Calculated properties

We ran PBEsol on CsCl-type RbBr and found that its orientationally averaged effective hole mass (harmonic average) is 1.095 mₑ.
When trigonal Cd<sub>3</sub>SnSe<sub>3</sub>Te (P3m1) (in the unit cell of Cd<sub>3</sub>ZnSe<sub>3</sub>Te) is calculated with r2SCAN, the lowest optical phonon frequency at Γ (imaginary shown as negative) is -34.74 cm-1.
When tetragonal Mn<sub>3</sub>Co<sub>3</sub>Ni<sub>2</sub>N<sub>2</sub> (P4mm) is calculated with PBEsol, the density of states within about 0.2 eV of the Fermi energy is 1.149 states/eV per atom, the DOS spin polarization near E<sub>F</sub> is -31.56 % and the highest spin moment of any atom is 2.231 μ_B.
We ran PBEsol on trigonal HfTa<sub>2</sub>CN<sub>2</sub> (P3m1) and found that its density of states within about 0.2 eV of the Fermi energy is 0.364 states/eV per atom.
When wurtzite CdO is calculated with PBEsol, the mass density is 6.543 g/cm³, the average nearest-neighbor distance is 2.192 Å, the a-axis lattice constant is 3.638 Å, the cell length c is 5.687 Å and the average nearest-neighbor distance at the 4-coordinate Cd site is 2.198 Å. In the lab, CdO (Fm-3m) shows a density of 8.15 g/cm³ (293 K, crystalline).
When 21R-SiC (R3m) (biaxial ε<sub>∥</sub> = +0.8%, (10-10) plane) is calculated with PBEsol, the electron effective mass is 0.46 mₑ. Experiment gives unstrained SiC (phase not stated) an electron mass of 0.6 m_e (mean value).
We ran PET-MAD-S 1.6 (machine-learned potential) on Pb2AsPS6 (C2/m) and found that its V/N is 21.3 Å^3/atom.
We ran SCAN on tetragonal CoAg<sub>3</sub>Cu<sub>2</sub> (P4mm) (P = 4.5 GPa) and found that its density of states within about 0.2 eV of the Fermi energy is 0.562 states/eV per atom, its DOS spin polarization near E<sub>F</sub> is -48.95 % and its highest spin moment of any atom is 1.959 μ_B.
We ran PET-MAD-S 1.6 (machine-learned potential) on Ge3Si (P3m1) (-0.5% uniaxial strain along [0001]) (remark: without LO-TO splitting) and found that its maximum zone-center phonon frequency (no LO-TO splitting) is 395 cm-1.
When wurtzite AlN (P63mc) (+1.6% biaxial strain in the (10-10) plane) is calculated with CHGNet 0.3.0+D3(BJ) (machine-learned potential), the strain-induced change in total energy is 4.511 meV/atom and the half-trace of the in-plane stress tensor (compression negative) is 4.659 GPa.
We ran PBEsol on VTaC2 (R-3m) and found that its density of states within about 0.2 eV of the Fermi energy is 0.477 states/eV per atom.
We ran MACE-MPA-0 (machine-learned potential) on rhombohedral Fe<sub>2</sub>PtNi (R3m) and found that its bulk elastic modulus is 171 GPa.
We ran LDA on tetragonal NiIn<sub>4</sub> (I4/mmm) and found that its density of states within about 0.2 eV of the Fermi energy is 0.471 states/eV per atom.
When monoclinic InS (C2/m) is calculated with r2SCAN+rVV10, the calculated E<sub>gap</sub> is 1.08 eV. In experiments on InS (Pnnm), the band gap is 1.9 eV (single crystal, 300 K, optical measurements).
When rhombohedral ordered Mg<sub>0.4</sub>Cd<sub>0.6</sub>Te (R3m) (ε_[0001] = +1%, uniaxial) is calculated with r2SCAN, the a-axis lattice constant is 4.601 Å, the cell length c is 56.91 Å, the mass density is 4.888 g/cm³, the average nearest-neighbor distance is 2.819 Å, the smallest first-neighbour distance of cadmium is 2.836 Å and the longest Cd–X distance (X = first-shell neighbor) is 2.853 Å.
We ran WC on cubic AuO<sub>2</sub> (Fm-3m) (remark: doubtful: it includes the strain energy of another functional's geometry) and found that its formation energy per atom is 0.42 eV/atom.
We ran PBEsol on an atomically thin sheet of HfZrTiSe<sub>6</sub> (in-plane ε<sub>xx</sub> = ε<sub>yy</sub> = +2.4%) and found that its ionisation energy is 5.59 eV.
We ran PBE on ZrMoN2 (P-3m1) and found that its density of states within about 0.2 eV of the Fermi energy is 0.334 states/eV per atom and its Fermi-surface average of v<sub>F</sub> is 3.490 10⁵ m/s.
We ran GW (G₀W₀@PBE) on rhombohedral AlH<sub>3</sub> (R-3c) (biaxial ε<sub>∥</sub> = -2.25%, (10-10) plane) and found that its calculated lowest direct bandgap is 5.058 eV. Experiment gives unstrained AlH3 (R-3c) an optical gap of 3.72 eV (powder, UV-vis diffuse reflectance absorption edge).
We ran HSE06@PBE on tetragonal ordered Sn<sub>0.1</sub>Si<sub>0.4</sub>Ge<sub>0.5</sub> (I-4) (+2% [100] uniaxial strain, lateral dimensions fixed) and found that its calculated lowest direct bandgap is 1.573 eV.
When rhombohedral MoNbSi<sub>2</sub> (R-3m) is calculated with PET-OMat-S (machine-learned potential), the polycrystalline shear modulus in the Voigt-Reuss-Hill approximation is 39.66 GPa, the modulus of elasticity (Hill average) is 108.8 GPa, the c<sub>11</sub> is 202.0 GPa, the c<sub>12</sub> is 102.9 GPa, the c<sub>13</sub> is 132.4 GPa and the c<sub>33</sub> is 143.2 GPa.
When rhombohedral ordered Sn<sub>0.5</sub>Ge<sub>0.5</sub>S<sub>0.25</sub>Se<sub>0.75</sub> (R-3m) (biaxial ε<sub>∥</sub> = +1.6%, (0001) plane) is calculated with LDA, the strain-induced change in total energy is 3.246 meV/atom and the half-trace of the in-plane stress tensor (compression negative) is 1.495 GPa.
When orthorhombic TaNb<sub>2</sub>CN<sub>2</sub> (Imm2) is calculated with PBE, the density of states within about 0.2 eV of the Fermi energy is 0.324 states/eV per atom.
When Li (Im-3m) is calculated with BLYP (remark: doubtful: the k-mesh, or the interpolation on it, may be too coarse), the V/N is 19.6 Å^3/atom. Measurements on Li (Im-3m) find a volume of 21.63 Å³/atom (293 K, diffraction).
We ran rev-vdW-DF2 on Ge4SSe3 (Pm) and found that its formation energy per atom is -0.28 eV/atom.
We ran PBE on Ni2Ge (Pnma) (+1% biaxial strain in the (100) plane, other dimensions held) and found that its density of states within about 0.4 eV of the Fermi energy is 0.513 states/eV per atom, its strain-induced change in total energy is 2.883 meV/atom and its half-trace of the in-plane stress tensor (compression negative) is 3.867 GPa.
When Zn4SiS6 (Cc) is calculated with PBEsol, the mass density is 3.788 g/cm³, the average nearest-neighbor distance is 2.238 Å, the a-axis lattice constant is 11.57 Å, the unit cell dimension b is 6.706 Å, the cell length c is 11.55 Å and the conventional unit cell angle β is 109.5 degrees.
We ran GLLB-SC on monoclinic Hg<sub>2</sub>ZnTe<sub>3</sub> (C2) and found that its electron effective mass is 0.25 mₑ.
We ran PBE on monoclinic Hf<sub>2</sub>ZrNbN<sub>4</sub> (P2/m) (biaxial ε<sub>∥</sub> = -1.2%, (001) plane) and found that its V/N is 11.4 Å^3/atom.
We ran HSE03 on rhombohedral ScAl<sub>3</sub>O<sub>6</sub> (R3) (ε_[0001] = +3.6%, uniaxial) and found that its calculated E<sub>gap</sub> is 6.90 eV.
We ran PBE on hexagonal SiO<sub>2</sub> (P6<sub>3</sub>22) (biaxial ε<sub>∥</sub> = -1.2%, (10-10) plane) and found that its V/N is 15.9 Å^3/atom. Experiment gives unstrained SiO2 (P3221) a volume of 12.57 Å³/atom (diffraction).
We ran LDA on NiAs-type MoN (ε_[0001] = -2.4%, uniaxial) and found that its V/N is 9.6 Å^3/atom. When unstrained MoN (P63mc) is measured, the volume is 10.01 Å³/atom (diffraction).